* LiNaO6TeTi (R3): BEEF-vdW onset of strong absorption (10 per μm) 3.305 eV, reflectance at 589 nm 13.85 %, refractive index at 589 nm 2.185, extinction coefficient at 589 nm 0.000, refractive index at 193 nm 2.138, extinction coefficient at 193 nm 1.258
* Co8ScZr3 (R3m): MACE-MPA-0 (machine-learned potential) elastic constant C44 41.70 GPa, Poisson's ratio (Hill average) 0.369, longitudinal speed of sound in a polycrystal 5.280 km/s, transverse speed of sound in a polycrystal 2.404 km/s, elastic Debye temperature 336.1 K
* AgSbS16F6 (C2/c), at 2 GPa: r2SCAN+D3(BJ) (remark: doubtful: two programs disagree under rVV10) mean electron mass 1.59 electron masses
* PtTe (R-3m): rev-vdW-DF2 density of states within about 0.2 eV of the Fermi level 0.482 states/eV per atom, mean Fermi velocity 7.889 10⁵ m/s
* TiWCSi (R3m), -1.2% biaxial strain in the (0001) plane: PBEsol density of states within about 0.2 eV of the Fermi level 0.773 states/eV per atom, mean Fermi velocity 3.922 10⁵ m/s, energy relative to the unstrained cell 2.760 meV/atom, mean in-plane stress, positive in tension -2.755 GPa
* F6K2LaNa (I4/m): r²SCAN volume 17.8 Å³ per atom
* cubic perovskite Cl3CsMn, (001) in-plane biaxial strain of +1.5%: PBEsol net moment 0.00 μB per atom
* Cu4O3 (I4_1/amd), +1.5% strain applied along the [100] axis: PBEsol net moment 0.13 μB per atom
* MgGeBi2 (P4/mmm): MS-B86bl volume 25.6 Å³ per atom
* ScHf2VC4 (P2/m): PET-OMAD-S (machine-learned potential) lowest optical phonon at the zone centre (negative if imaginary) 125.5 cm⁻¹
* Al3CoRu2 (P4/mmm): LDA (VWN) density of states within about 0.2 eV of the Fermi level 0.678 states/eV per atom
* Cu2FeGeSe4 (Pmn2_1): GAM (remark: not the ground state; doubtful: it includes the strain energy of another functional's geometry) energy of formation -0.07 eV per atom
* inverse Heusler CoFe2Ge, (110) in-plane biaxial strain of +2%: PBEsol orbital moment of the most magnetic element 0.035 μB, energy relative to the unstrained cell 10.49 meV/atom, mean in-plane stress, positive in tension 7.181 GPa
* Al2Ir3Sr (P6/mmm): PBEsol lowest optical phonon at the zone centre (negative if imaginary) -97.42 cm⁻¹
* Hf3NV (Pm-3m), lattice fixed to that of Hf3TaN: r²SCAN mean distance to the nearest neighbour 2.399 Å, mean distance from the V site to its 12 nearest neighbours 3.134 Å
* BaGe5 (P6/mmm): HSE06 (remark: doubtful) density of states within about 0.2 eV of the Fermi level 0.286 states/eV per atom
* C5H7N3O3 (P2_1/c): r2SCAN+D3(BJ) lattice constant b 15.20 Å, lattice constant c 11.04 Å, density 1.595 g/cm³, mean distance to the nearest neighbour 1.179 Å, β of the conventional cell 100.3 °, shortest distance from H to its first shell of neighbours 1.079 Å
* As3Cd3Pb2Sb3Sn (Cm): r²SCAN bulk modulus 42 GPa
* Na2GeSSe2 (Cmc21): vdW-DF (remark: doubtful: it includes the strain energy of another functional's geometry) energy of formation -0.88 eV per atom
* AuS2Cl (C2221): SCAN+rVV10 mean electron mass 0.86 electron masses
* BaO3Sn (R-3), 20 GPa: HSE06 change in volume -14.96 %
* Ba2Nb5O9 (P4/mmm), (100) in-plane biaxial strain of +2.25%: SevenNet-l3i5 (machine-learned potential) energy relative to the unstrained cell 14.37 meV/atom, mean in-plane stress, positive in tension 7.018 GPa
* CoPd4Zn (P4/mmm): HISS calculated band gap 0.00 eV
* BaSe3Ti (P3m1): LAK volume 28.3 Å³ per atom
* AlCu2Sr2 (R-3m), (0001) in-plane biaxial strain of -2.4%: LDA density of states within about 0.2 eV of the Fermi level 0.651 states/eV per atom
* C4TaTi2V3 (P-3m1): PBEsol (remark: doubtful: the cell is unstable against strain in DFT) elastic constant C11 391.8 GPa, elastic constant C12 72.16 GPa, elastic constant C13 106.3 GPa, elastic constant C33 355.3 GPa, elastic constant C44 -197.0 GPa
* BaIn2O4 (P2_1/m), (100) in-plane biaxial strain of -0.8%: TPSSh calculated band gap 3.28 eV [measured: unstrained BaIn2O4 (monoclinic, P21/c): band gap 2.8 eV (powder, diffuse reflectance)]
* Au8Fe3 (C2/m), magnetic ordering: ferromagnetic: PBEsol net moment 0.86 μB per atom
* O12Sn3SrTi4 (Amm2), -0.5% strain applied along the [010] axis: r²SCAN energy relative to the unstrained cell 0.117 meV/atom, uniaxial stress, positive in tension -0.649 GPa
* Mo3Ti4 (Cm), (010) in-plane biaxial strain of +1%: HSE06 density of states within about 0.2 eV of the Fermi level 0.751 states/eV per atom, energy relative to the unstrained cell 2.970 meV/atom, mean in-plane stress, positive in tension 2.880 GPa
* CCr6Se2 (C2/m): PET-OMat-S (machine-learned potential) energy of formation 0.04 eV per atom
* WReS2Se2 (P-6m2): rev-vdW-DF2 energy of formation -0.46 eV per atom